| Formula | Space group | Case | Theory | Remark | Result | experiment |
|---|---|---|---|---|---|---|
| tetra-auricupride (CuAu) | - | -2% isotropic strain within the (001) plane | PET-OMat-S (machine-learned potential) | - | minimum optical phonon frequency ω_min at the Γ point (imaginary modes negative) 139.1 cm⁻¹ | - |
| calcite-type VBO3 | R-3c | no spin | WC | doubtful: it includes the strain energy of another functional's geometry | total energy referenced to the ferromagnetically initialised calculation 831.2 meV per V atom | - |
| β-NaS | P63/mmc | +3% biaxial strain in the (0001) plane, other dimensions held | HSE06@PBE | - | computed energy gap 2.4 eV | - |
| Zn5Mg3SSe7 | Pm | -3% isotropic strain within the (010) plane | DFT-PBE | - | atomic volume 23 Å3/atom | - |
| WMoS4 | - | sheet | hybrid DFT (HSE06) | - | electron affinity χ 3.8 eV | - |
| InS | - | ultrathin sheet, constrained to the InSe lattice | DFT-PBEsol | - | electron affinity χ 3.9 eV | - |
| MoWS3Te | P3m1 | +2% isotropic strain within the (0001) plane | PBE+D3(BJ) | - | E_strain 11.25 meV per atom; mean biaxial stress (tension positive) 4.762 GPa | - |
| ScGaBN3 | P3m1 | - | hybrid DFT (HSE06) | - | computed Eg^dir 3.477 eV | - |
| Al2K2SO3 | R-3m | - | PBE0@PBE | - | computed Eg^dir 4.820 eV | - |
| TiCu2Au | F-43m | - | EAM (force field) | - | minimum optical phonon frequency ω_min at the Γ point (imaginary modes negative) 126.6 cm⁻¹ | - |
| breithauptite (NiSb) | P63/mmc | - | DFT-PBE | - | atomic volume 18 Å3/atom | volume 17.28 Å³/atom (diffraction) |
| Al2NP | Cm | - | PBEsol+D3 | doubtful: the gap is so narrow that the bands may be inverted | electron effective mass m* 0.24 mₑ | - |
| VS2 | - | ultrathin sheet, constrained to the VSe2 lattice | DFT-PBEsol | doubtful | average DOS within approximately ±0.2 eV of the Fermi level 0.565 states/eV per atom; largest single-site spin moment (m_max) 0.583 μB | - |
| L12 SnPt3 | Pm-3m | -2.25% isotropic strain within the (110) plane | DFT-PBE | - | atomic volume 17 Å3/atom | unstrained SnPt3 (Pm-3m): volume 16.00 Å³/atom (diffraction) |
| InSe | - | ultrathin sheet | TPSS | - | hole effective mass mh* harmonically averaged over directions 4.267 mₑ | - |
| WSe2 | - | sheet, +2% biaxial strain in its plane | hybrid DFT (HSE06) | - | electron affinity χ 3.7 eV | - |